Task: estimate the GGA-PBE result for sodium lithium indium antimonide (Na<sub>2</sub>Li<sub>4</sub>InSb) (R-3m, #166).
Answer: theoretical band gap 0.00 eV

Q: What does r²SCAN give for the (001) facet of Pd<sub>3</sub>Ni intermetallic (C2/c, #15) (6.6 Å film)?
A: The theoretical band gap is 0.00 eV.

Q: What does GGA-PBE give for the (10-10) surface of LaPd2In (P63/mmc) (4.0 Å film)?
A: The theoretical band gap is 0.00 eV.

Task: estimate the r²SCAN result for the (11-20) facet of gallium aluminum nitride (GaAlN<sub>2</sub>) (P3m1, #156) (9.5 Å film).
Answer: theoretical band gap 2.79 eV

Task: estimate the LDA (VWN) result for the (110) facet of galena (lead sulphide) (Fm-3m, #225) (6.4 Å film).
Answer: theoretical band gap 0.00 eV
Experimentally, bulk PbS (galena, Fm-3m) has a band gap of 0.4 eV.

Task: estimate the GGA-PBEsol result for sodium tetrachlorobismuthate (NaBiCl<sub>4</sub>) (C2/m, #12).
Answer: theoretical band gap 2.62 eV

Q: What does GGA-PBE give for CuAl intermetallic (Pm-3m, #221)?
A: The theoretical band gap is 0.00 eV.
When CuAl (C2/m) is measured, the band gap is 0 eV (metallic, no gap).

Task: estimate the GGA-PBEsol result for cubic strontium disilicide.
Answer: theoretical band gap 0.00 eV
As measured, it has a band gap of 0.04 eV (polycrystal, electrical transport).

Q: What does LDA give for rock-salt LuBi (Fm-3m)?
A: The theoretical band gap is 0.00 eV.
When LuBi (Fm-3m) is measured, the band gap is 0 eV (metallic, no gap).

Task: estimate the HSE result for SnSiO4 (C2221).
Answer: theoretical band gap 4.81 eV

Task: estimate the GGA-PBEsol result for the (10-10) SiGe<sub>5</sub>C<sub>6</sub> surface (P31m, #157) (14.3 Å film).
Answer: theoretical band gap 0.29 eV

Task: estimate the GW (G₀W₀@PBE) result for ZrTiO4 (Pc).
Answer: theoretical band gap 4.56 eV
Measurements on ZrTiO4 (alloy, Pbcn) find a band gap of 3.65 eV (diffuse reflectance at room temperature).

Q: What does HSE give for dysprosium niobate (DyNbO<sub>4</sub>) (P2/c, #13)?
A: The theoretical band gap is 4.70 eV.
In experiments on DyNbO4 (monoclinic fergusonite, C2/c), the band gap is 4.9 eV (powder, 300 K, diffuse reflectance).

Q: What does r²SCAN give for CsGeBr<sub>2</sub>Cl (Cm, #8)?
A: The theoretical band gap is 1.62 eV.

Q: What does HSE06@PBE give for gallium aluminum arsenide (Ga<sub>2</sub>AlAs<sub>3</sub>) (P3m1, #156)?
A: The theoretical band gap is 1.18 eV.

Q: What does HSE06@PBE give for SiSe2 (I-42d)?
A: The theoretical band gap is 3.36 eV.
Measurements on SiSe2 (phase not stated) find a band gap of 2.4 eV.